Simulation summary

Crystal; Space group; Method; Result; expt.
AgBiP₂Se₆; No. 149; HSE06 with spin-orbit coupling; "spin splitting at the conduction edge in HSE06 482 meV; band gap with spin-orbit coupling in HSE06 1.65 eV; spin splitting at the valence edge in HSE06 120 meV; excess of the least direct gap over the band gap with spin-orbit coupling in HSE06 0.05 eV; valley splitting of the valence edge in HSE06 120 meV"; AgBiP2Se6 (R-3): band gap 1.6 eV (an indirect gap, at 20 K, by optical transmission, on a thin flake)
Ag₂Bi₂SeS₃; No. 44; HSE06 with spin-orbit coupling; "spin splitting at the conduction edge in HSE06 101 meV; band gap with spin-orbit coupling in HSE06 0.06 eV; spin splitting at the valence edge in HSE06 30 meV; excess of the least direct gap over the band gap with spin-orbit coupling in HSE06 0.03 eV; valley splitting of the valence edge in HSE06 0.000 meV"; -
KAsSe₂; No. 40; HSE06 with spin-orbit coupling; "spin splitting at the conduction edge in HSE06 42 meV; band gap with spin-orbit coupling in HSE06 2.52 eV; spin splitting at the valence edge in HSE06 125 meV; excess of the least direct gap over the band gap with spin-orbit coupling in HSE06 0.06 eV; valley splitting of the valence edge in HSE06 125 meV"; -
Ag₃SnF₇; No. 8; HSE06 with spin-orbit coupling; "spin splitting at the conduction edge in HSE06 0.000 meV; band gap with spin-orbit coupling in HSE06 2.77 eV; spin splitting at the valence edge in HSE06 60 meV; Rashba coefficient of the conduction edge in HSE06 0.01 eV Å; excess of the least direct gap over the band gap with spin-orbit coupling in HSE06 0.09 eV; valley splitting of the valence edge in HSE06 60 meV"; -
Sc(SeH)S; Cmc21; HSE06 with spin-orbit coupling; "spin splitting at the conduction edge in HSE06 0.000 meV; band gap with spin-orbit coupling in HSE06 1.75 eV; spin splitting at the valence edge in HSE06 0.000 meV; Rashba coefficient of the valence edge in HSE06 0.02 eV Å; excess of the least direct gap over the band gap with spin-orbit coupling in HSE06 0.59 eV; valley splitting of the valence edge in HSE06 0.000 meV"; -
antifluorite Li₂Te; -; HSE06 with spin-orbit coupling; "spin splitting at the conduction edge in HSE06 0.000 meV; band gap with spin-orbit coupling in HSE06 2.89 eV; spin splitting at the valence edge in HSE06 0.000 meV; split-off energy of the valence edge in HSE06 0.914 eV; Rashba coefficient of the conduction edge in HSE06 0.00 eV Å; Rashba coefficient of the valence edge in HSE06 0.00 eV Å"; -